First-principles data

At the r2SCAN level, orthorhombic RuYSi (No. 62) (lattice parameters b < a < c) shows an a-axis length of 6.998 angstrom, a cell parameter along the b axis of 4.322 angstrom and a length of lattice vector c of 7.080 angstrom.
At the PBEsol level, TiO₂ (rutile, 16 f.u.) with Sc-for-Ti substitution (×3) and interstitial Sc (×1) (energetically most favorable arrangement found, stress-free (P1), referred to the ideal rutile cell with a ≤ b) (remark: not checked against measurements; the rutile cell can't hold a distortion that may lower it) shows a cell length a of 4.711 angstrom, a unit-cell edge length b of 4.828 angstrom, a length of lattice vector c of 2.963 angstrom, a unit-cell volume per formula unit (V/Z) of 33.64 Å3 and a maximum lattice angle deviation from 90° of 3.2 deg.
According to PBEsol, polar orthorhombic (Pca21) ZrO₂ with Gd on 6.25% of the cation sites and F on 3.12% of the anion sites (zero stress, one Zr₃₀Gd₂O₆₂F₂ special quasirandom structure (SQS)) (remark: not checked against measurements) has an a-axis lattice parameter of 5.278 angstrom, a cell parameter b of 5.077 angstrom and a unit-cell dimension along the c axis of 5.100 angstrom.
At the r²SCAN+rVV10 level, polar Pca2₁ ZrO₂ with cation-site fractions of 3.12% Zn and 3.12% Mo (zero stress, one Zr₃₀ZnMoO₆₄ special quasirandom structure (SQS)) (remark: not checked against measurements) shows an a-axis lattice parameter of 5.269 angstrom, a cell parameter b of 5.052 angstrom and a unit-cell dimension along the c axis of 5.078 angstrom.
At the PBEsol level, Ruddlesden-Popper Ba3Zr2O7 ((001) film at +2% biaxial strain, space group Cmcm, the ideal Ruddlesden-Popper cell's axes a ≤ b) (remark: not checked against measurements) shows a cell length a of 4.265 angstrom, a unit-cell edge length b of 4.265 angstrom, a length of lattice vector c of 21.354 angstrom, a unit-cell volume per formula unit (V/Z) of 194.25 Å3 and an average cation–anion–cation bond angle between linked octahedra of 173.8 deg.
At the LDA level, layered hexagonal AlN co-doped with 4.17 cat% Mg and 4.17 cat% Hf, held flat (zero stress, one Al₄₄Mg₂Hf₂N₄₈ special quasirandom structure (SQS)) (remark: not checked against measurements) shows an a-axis lattice parameter of 3.306 angstrom and a unit-cell dimension along the c axis of 4.136 angstrom.
According to r2SCAN, Y-substituted polar orthorhombic Hf₀.₅Zr₀.₅O₂ with Y on 12.5% of cation sites and 3.12% of the O sites vacant to compensate it ((111)-oriented film at 0% biaxial strain, single Hf₁₄Zr₁₄Y₄O₆₂ special quasirandom structure) (remark: not checked against measurements) has an a-axis lattice parameter of 5.264 angstrom, a cell parameter b of 5.099 angstrom and a unit-cell dimension along the c axis of 5.147 angstrom.
At the PBEsol level, layered hexagonal Al₀.₇₅Sc₀.₂₅N doped with 8.33 cat% Y, held flat (pinned to the wurtzite polymorph's (0001) surface mesh, biaxial in-plane strain of 0%, cation disorder from a single Al₃₂Sc₁₂Y₄N₄₈ SQS) (remark: not checked against measurements) shows an a-axis lattice parameter of 3.290 angstrom and a unit-cell dimension along the c axis of 4.536 angstrom.
In the lab, Hg19Cs5 (I4/m) shows a = 11.803, c = 10.814 Å. At the r2SCAN level, tetragonal Hg₁₉Cs₅ (No. 87) shows an a-axis length of 12.087 angstrom and a length of lattice vector c of 11.020 angstrom.
At the PBEsol level, an anatase TiO₂ supercell of 8 formula units with 1 Mg and 2 Sb substituting for Ti (lowest in energy of the arrangements tried, cell shape and volume relaxed, space group P2, parent anatase cell axes with a ≤ b) (remark: not checked against measurements) shows a cell length a of 3.823 angstrom, a unit-cell edge length b of 3.823 angstrom, a length of lattice vector c of 9.816 angstrom, a unit-cell volume per formula unit (V/Z) of 35.87 Å3 and a maximum lattice angle deviation from 90° of 0.1 deg.
At the LDA level, wurtzite-structure Al₀.₇₅Sc₀.₂₅N with 12.5% of its cation sites occupied by Y (zero stress, one Al₃₀Sc₁₂Y₆N₄₈ special quasirandom structure (SQS)) (remark: not checked against measurements) shows an a-axis lattice parameter of 3.304 angstrom and a unit-cell dimension along the c axis of 4.949 angstrom.
According to LDA, wurtzite AlN with Ca on 8.33% of the cation sites and Si on 8.33% of the cation sites ((0001) film at +3% biaxial strain, one quasi-random Al40Ca4Si4N48 cell) (remark: not checked against measurements) has an a-axis lattice parameter of 3.217 angstrom and a unit-cell dimension along the c axis of 4.882 angstrom.